Calculated properties

With r2SCAN+rVV10, we obtain for monoclinic MnPS4 [C2/m, no. 12] (remark: without LO-TO splitting) a highest optical phonon frequency at Γ of 464 cm⁻¹.
With r2SCAN, we obtain for rhombohedral Cr2ZnSrO8 [R-3, no. 148] (remark: without LO-TO splitting) a highest optical phonon frequency at Γ of 959 cm⁻¹.
With r2SCAN, we obtain for ε-Fe2N [P-31m, no. 162] (remark: without LO-TO splitting) a highest optical phonon frequency at Γ of 600 cm⁻¹.
With r2SCAN, we obtain for CaAlTaO5 [C2/c] (remark: without LO-TO splitting) a highest optical phonon frequency at Γ of 945 cm⁻¹.
With r2SCAN, we obtain for orthorhombic AlMg14CuO16 [Pmmm, no. 47] (remark: without LO-TO splitting) a highest optical phonon frequency at Γ of 686 cm⁻¹.
Calculations on monoclinic Cd3Te2Se [Cc, no. 9] with r2SCAN+rVV10 (remark: without LO-TO splitting) yield a highest optical phonon frequency at Γ of 181 cm⁻¹.
Calculations on GaTa4Te4Se4 [F-43m] with r2SCAN+rVV10 (remark: has imaginary modes; without LO-TO splitting) yield a highest optical phonon frequency at Γ of 266 cm⁻¹.
With r2SCAN+rVV10, we obtain for Cu2MgSnTe4 [I-42m] (remark: without LO-TO splitting) a highest optical phonon frequency at Γ of 275 cm⁻¹.
Calculations on rhombohedral Lu4Ba3O9 [R3, no. 146] with r2SCAN (remark: without LO-TO splitting) yield a highest optical phonon frequency at Γ of 685 cm⁻¹.
Calculations on tetragonal LaCaON [P4/mmm, no. 123] with r2SCAN (remark: without LO-TO splitting) yield a highest optical phonon frequency at Γ of 354 cm⁻¹.
With r2SCAN, we obtain for orthorhombic Cs3AsO4 [Pnma, no. 62] (remark: without LO-TO splitting) a highest optical phonon frequency at Γ of 798 cm⁻¹.
With r2SCAN, we obtain for L12 ScPt3 [Pm-3m] (remark: without LO-TO splitting) a highest optical phonon frequency at Γ of 227 cm⁻¹.
With r2SCAN, we obtain for monoclinic Hf5ScN6 [C2/m, no. 12] (remark: without LO-TO splitting) a highest optical phonon frequency at Γ of 533 cm⁻¹.
Calculations on tetragonal AlCoCuSe4 [P4122, no. 91] with r2SCAN (remark: without LO-TO splitting) yield a highest optical phonon frequency at Γ of 326 cm⁻¹.
With r2SCAN, we obtain for monoclinic BaTeO3 [P21/m, no. 11] (remark: without LO-TO splitting) a highest optical phonon frequency at Γ of 748 cm⁻¹. Experimentally, BaTeO3 (P21/m) has a highest zone-centre phonon of 750 cm⁻¹ (infrared absorption).
Calculations on TiRhSn [Cm] with r2SCAN (remark: without LO-TO splitting) yield a highest optical phonon frequency at Γ of 260 cm⁻¹.
Calculations on orthorhombic MnDy2BaO5 [Pnma, no. 62] with r2SCAN+U (remark: without LO-TO splitting) yield a highest optical phonon frequency at Γ of 606 cm⁻¹.
With r2SCAN+rVV10, we obtain for rhombohedral ordered HgSe0.8S0.2 [R3m, no. 160] (remark: without LO-TO splitting) a highest optical phonon frequency at Γ of 251 cm⁻¹.
With r2SCAN, we obtain for hexagonal Sn3Zr5Se [P63/mcm, no. 193] (remark: without LO-TO splitting) a highest optical phonon frequency at Γ of 278 cm⁻¹.
Calculations on Ag3P11 [Cm] with r2SCAN (remark: without LO-TO splitting) yield a highest optical phonon frequency at Γ of 482 cm⁻¹.
With r2SCAN, we obtain for half-Heusler AgMgSb (remark: without LO-TO splitting) a highest optical phonon frequency at Γ of 204 cm⁻¹.
With r2SCAN, we obtain for TaW3 [Cmcm] (remark: without LO-TO splitting) a highest optical phonon frequency at Γ of 216 cm⁻¹.
With r2SCAN, we obtain for hexagonal PdSrAs [P63/mmc, no. 194] (remark: without LO-TO splitting) a highest optical phonon frequency at Γ of 222 cm⁻¹.
Calculations on orthorhombic Ga3YSrO7 [Cmm2, no. 35] with r2SCAN (remark: has imaginary modes; without LO-TO splitting) yield a highest optical phonon frequency at Γ of 816 cm⁻¹.
Calculations on CaV(BO3)2 [P-1] with r2SCAN+U (remark: without LO-TO splitting) yield a highest optical phonon frequency at Γ of 1250 cm⁻¹.
Calculations on hexagonal MgRbCl3 [P63/mmc, no. 194] with r2SCAN+rVV10 (remark: without LO-TO splitting) yield a highest optical phonon frequency at Γ of 375 cm⁻¹.
Calculations on trigonal SnNiTeO6 [P-31c, no. 163] with r2SCAN+U (remark: without LO-TO splitting) yield a highest optical phonon frequency at Γ of 762 cm⁻¹.
Calculations on orthorhombic Nb2Bi2PbO9 [Cmc21, no. 36] with r2SCAN (remark: without LO-TO splitting) yield a highest optical phonon frequency at Γ of 883 cm⁻¹.
Calculations on SrIrSbO6 [P-31c] with r2SCAN (remark: has imaginary modes; without LO-TO splitting) yield a highest optical phonon frequency at Γ of 688 cm⁻¹.
With r2SCAN+U, we obtain for monoclinic Cr4Bi3YO12 [Pm, no. 6] (remark: without LO-TO splitting) a highest optical phonon frequency at Γ of 678 cm⁻¹.
With r2SCAN, we obtain for hexagonal PdBaO3 [P63mc, no. 186] (remark: without LO-TO splitting) a highest optical phonon frequency at Γ of 605 cm⁻¹.
Calculations on antiperovskite Mg3AsN [Pm-3m] with r2SCAN (remark: without LO-TO splitting) yield a highest optical phonon frequency at Γ of 559 cm⁻¹.